Simulation summary

We ran HSE06 hybrid DFT on chalcopyrite LiInS2 [I-42d] and found that its theoretical electronic band gap is 3.3 eV. Experimentally, LiInS2 (Pna21) has a band gap of 3.56 eV (298 K).
When La3Au3Sb2AsH3 [R3, #146] is calculated with WC, the theoretical electronic band gap is 0.4 eV.
We ran DFT (PBEsol) on Ba3SrAu2O [C2/m, #12] (uniaxial [010] strain of +0.5%) (remark: doubtful: it relaxed to a cell whose proportions differ from the given one's by over 8%) and found that its theoretical electronic band gap is 0.0 eV.
When Na2HCl [P4/mmm, #123] is calculated with HSE06 hybrid DFT, the theoretical electronic band gap is 4.4 eV.
We ran HSE06 hybrid DFT on BaLa2PbO6 [R-3, #148] and found that its theoretical electronic band gap is 3.8 eV.
When CH7N7O4 [Pc] (+1.5% biaxial strain in the (001) plane, other dimensions held) is calculated with B3LYP, the theoretical electronic band gap is 4.2 eV.
We ran GW (G0W0 from LDA) on Al3P2As [P3m1, #156] (under 4 GPa) and found that its theoretical electronic band gap is 1.8 eV.
When Zn2Cd2SeTe3 [Amm2, #38] is calculated with r2SCANh, the theoretical electronic band gap is 1.5 eV.
When Ti2BiAs [R-3m, #166] is calculated with HSE06 hybrid DFT, the theoretical electronic band gap is 0.0 eV.
We ran DFT-LDA on Ti2Rh2Co2ZnAl [P-4m2, #115] and found that its theoretical electronic band gap is 0.0 eV.
We ran r2SCANh on InNbP2O8 [C2/m, #12] and found that its theoretical electronic band gap is 3.1 eV.
When Ag5Tl3 [C2/m, #12] (at the lattice parameters of Ag5Al3) is calculated with HSE06 hybrid DFT, the theoretical electronic band gap is 0.0 eV.
When η-AuSn4 [Ccce, #68] (uniaxial [010] strain of +2%) is calculated with DFT-LDA, the theoretical electronic band gap is 0.0 eV.
When HfAu4Ag [C2/m, #12] is calculated with DFT-LDA, the theoretical electronic band gap is 0.0 eV.
We ran DFT (PBEsol) on V9Nb2 [C2/m, #12] (under 12 GPa) and found that its theoretical electronic band gap is 0.0 eV.
When Pd3IrGe4 [C2/m, #12] is calculated with HSE06 hybrid DFT, the theoretical electronic band gap is 0.0 eV.
We ran HSE06+D3(BJ) on NbMo2Se4Te2 [P-6m2] (+1.6% uniaxial strain along [11-20], other dimensions held) and found that its theoretical electronic band gap is 0.0 eV.
We ran DD-RSH-CAM on Na5NpO6 [C2/m, #12] and found that its theoretical electronic band gap is 5.6 eV.
When PdB2SiO6 [R-3, #148] is calculated with AM05+SOC, the theoretical electronic band gap is 0.0 eV.
When C12H12O4 [C2/m] (at 3 GPa) is calculated with HSE06+D3(BJ), the theoretical electronic band gap is 5.9 eV.
When C10H2Cl2O2S2 [P21/c, #14] (under 6 GPa) is calculated with HSE06+D3(BJ), the theoretical electronic band gap is 0.9 eV.
We ran HSE06 hybrid DFT on PbCuSeF [P4/nmm, #129] and found that its theoretical electronic band gap is 1.7 eV.
We ran ωB97X on C14N2H6SeS [P1, #1] (under 6 GPa) and found that its theoretical electronic band gap is 6.3 eV.
When BaCu2SiSe4 [I222] (+0.8% uniaxial strain along [100]) is calculated with DFT-LDA, the theoretical electronic band gap is 0.7 eV. In experiments on unstrained BaCu2SiSe4 (P3221), the band gap is 2.62 eV (powder).
When NiCu5Pd3 [Imm2, #44] is calculated with TASK, the theoretical electronic band gap is 0.0 eV.
When Ge3Si [C2/m] (+1.5% uniaxial strain along [100], other dimensions held) is calculated with DFT (PBEsol), the theoretical electronic band gap is 0.2 eV.
When Mn3MoO6 [R-3, #148] is calculated with TASK, the theoretical electronic band gap is 0.5 eV.
When Ta2Co2SiGe [Pm, #6] (at the lattice parameters of Ta2Pt2SiGe) is calculated with HSE06 hybrid DFT, the theoretical electronic band gap is 0.0 eV.
We ran optB88-vdW on CoGa2O6 [Pnnm, #58] (ferromagnetic (001) planes stacked antiferromagnetically) and found that its theoretical electronic band gap is 0.0 eV.
We ran HSE06 hybrid DFT on BaTi2O5 [C2/m, #12] (remark: doubtful: the cells may differ in a second way, such as a distortion that only some of them made, so their differences needn't come from the stated change) and found that its theoretical electronic band gap is 3.3 eV. Experimentally, BaTi2O5 (C2) has a band gap of 3.4 eV (single crystal, optical absorption edge).
We ran PBEsol+SOC on Mn2Fe5Pd3 [P2/m, #10] (remark: doubtful) and found that its theoretical electronic band gap is 0.0 eV.
When BaAlGeH [P3m1, #156] is calculated with HSE06@PBE, the theoretical electronic band gap is 1.1 eV.